Q: What does DFT-PBE give for SnGe3S2Se2 (Imm2) (at 1 GPa)?
A: The mean atomic volume is 22.8 Å³ per atom.

Q: What does DFT-PBE give for NbAlO4 (#88)?
A: The hole effective mass (harmonic mean over directions) is 1.047 m_e, the GH is 57.47 GPa, the polycrystalline Young's modulus (Hill) is 157.6 GPa, the elastic stiffness coefficient c11 is 449.1 GPa and the elastic stiffness coefficient c12 is 164.9 GPa.

Q: What does DFT-PBEsol give for ordered Hf0.25Zr0.25Ti0.5O2 (#8) (remark: without LO-TO splitting)?
A: The highest phonon wavenumber at q = 0 (without LO–TO splitting) is 849 cm^-1.

Task: estimate the PET-OMAD-S (machine-learned potential) result for Ga2NP (#156) (-3% equibiaxial strain in (0001)).
Answer: strain energy per atom 19.32 meV per atom and mean in-plane stress (negative in compression) -6.929 GPa

Task: estimate the PET-OMAD-S (machine-learned potential) result for HgCd2S3 (#156) (+1% equibiaxial strain in (0001)).
Answer: min. optical phonon freq. at Γ (imag. as negative) 26.73 cm^-1

Q: What does revPBE give for Ni2CoTiSi8 (#65) (remark: doubtful: it includes the strain energy of another functional's geometry)?
A: The ΔHf is -0.18 eV atom⁻¹.

Task: estimate the DFT (LDA) result for VTi2WO8 (#6) (remark: doubtful: it includes the strain energy of another functional's geometry).
Answer: ΔHf -3.06 eV atom⁻¹

Task: estimate the DFT (LDA) result for ordered MnGeSe1.5Te0.5 (#6) (-0.8% [100] uniaxial strain).
Answer: magnetic moment 1.18 μ_B/atom

Task: estimate the DFT-r2SCAN result for Al2Ga3InSb6 (#156).
Answer: ΔHf -0.23 eV atom⁻¹

Task: estimate the DFT-PBEsol result for TaNbCo4 (P-6m2) (spins ferromagnetic).
Answer: mean atomic volume 12.2 Å³ per atom

Q: What does PET-OMat-S+D3(BJ) (machine-learned potential) give for 1T-SnSe2 (remark: without LO-TO splitting)?
A: The highest phonon wavenumber at q = 0 (without LO–TO splitting) is 247 cm^-1.

Task: estimate the SevenNet-l3i5 (machine-learned potential) result for Bi2Mg2Sr (#164) (constrained to the CaMg2Bi2 lattice).
Answer: incompressibility 46 GPa

Q: What does DFT-PBE give for B2 FeCo?
A: The density of states within about 0.2 eV of the Fermi energy is 0.719 states/eV per atom, the average electron speed at the Fermi level is 3.852 10⁵ m/s, the spin polarisation near the Fermi level is -57.44 % and the largest single-site spin moment (m_max) is 2.784 μ_B.
In the lab, FeCo (Pm-3m) shows an ordered moment of 2.9 μB (for Fe, ordered alloy, neutron diffraction and magnetometer).

Task: estimate the DFT-PBE result for In3Al3P3Sb2As (Amm2).
Answer: density of states within about 0.4 eV of the Fermi energy 0.041 states/eV per atom and energy relative to the Pmm2 ordering -4.921 meV per atom

Q: What does DFT-PBE give for LuAg2RuO4 (C2/m)?
A: The magnetic moment is 0.12 μ_B/atom.

Q: What does GFN1-xTB (tight binding) give for ordered Sn0.1Si0.9 (#119)?
A: The theoretical band gap is 0.33 eV.

Task: estimate the DFT-PBEsol result for ErP (Fm-3m).
Answer: a 5.540 Å, crystallographic density Dx 7.742 g/cm^3 and average nearest-neighbour interatomic distance 2.770 Å
Measurements on it find a = 5.595 Å and a density of 7.472 g/cm³ (X-ray).

Task: estimate the DFT-PBE result for AlYLu2O6 (#87) (remark: doubtful: it includes the strain energy of another functional's geometry).
Answer: ΔHf -3.14 eV atom⁻¹

Task: estimate the PBE+D3(BJ) result for a 2D sheet of Bi2Te3 (isotropic in-plane strain of +2%).
Answer: strain energy per atom 5.921 meV per atom and average in-plane stress σ2D (+ tensile, − compressive) 1.378 N/m

Q: What does DFT-PBE give for CsInO2 (P63/mmc) (at 16 GPa)?
A: The mean atomic volume is 15.3 Å³ per atom.

Q: What does MACE-MPA-0 (machine-learned potential) give for rutile TiO2 (#136)?
A: The mean atomic volume is 10.7 Å³ per atom.
Measurements on it find a volume of 10.38 Å³/atom (diffraction).

Task: estimate the DFT (LDA) result for ordered Mg0.5Zn0.5O (#166).
Answer: relative permittivity εr (electronic contribution, averaged over directions) 4.165, polarization-averaged long-wavelength refractive index 2.041 and linear birefringence (e-ray index minus o-ray index) -0.012

Q: What does optB88-vdW give for GeTe (#194)?
A: The E − E_rocksalt is 55.11 meV per atom.

Task: estimate the DFT-PBEsol result for GeSc2SeTe3 (#44) (+3% [001] uniaxial strain).
Answer: strain energy per atom 6.679 meV per atom and axial stress under uniaxial loading (tensile positive) 2.188 GPa

Q: What does DFT-PBEsol give for SiSe2 (#152) (+1% equibiaxial strain in (0001))?
A: The strain energy per atom is 0.606 meV per atom and the mean in-plane stress (negative in compression) is 0.582 GPa.

Task: estimate the DFT-PBEsol result for Al3BiLa2O9 (#65).
Answer: electron band mass 0.67 m_e

Q: What does SevenNet-l3i5 (machine-learned potential) give for MoVSr2O6 (#225) (remark: not the ground state; without LO-TO splitting)?
A: The highest phonon wavenumber at q = 0 (without LO–TO splitting) is 757 cm^-1.

Q: What does DFT-r2SCAN give for CdPbSeTe (#160) (+1.6% [0001] uniaxial strain) (remark: without LO-TO splitting)?
A: The highest phonon wavenumber at q = 0 (without LO–TO splitting) is 133 cm^-1.

Q: What does optB88-vdW give for VHf3CN3 (#38) ((001)-layered antiferromagnetic order)?
A: The magnetic moment is 0.00 μ_B/atom.

Task: estimate the PBE+D3(BJ) result for Hf2ZrS6 (P-3m1) (+0.75% uniaxial strain along [1-100]).
Answer: mean atomic volume 21.8 Å³ per atom

Q: What does PET-OMAD-S+D3(BJ) (machine-learned potential) give for Ga2Sc2YN5 (#44) (+0.8% [001] uniaxial strain)?
A: The strain energy per atom is 0.713 meV per atom and the axial stress under uniaxial loading (tensile positive) is 2.585 GPa.

Task: estimate the DFT-PBEsol result for ScLaO3 (#156) (constrained to the LaLuO3 lattice).
Answer: theoretical minimum direct band gap 3.591 eV
As measured, unstrained ScLaO3 (Pnma) has a band gap of 6.0 eV (onset of optical conductivity).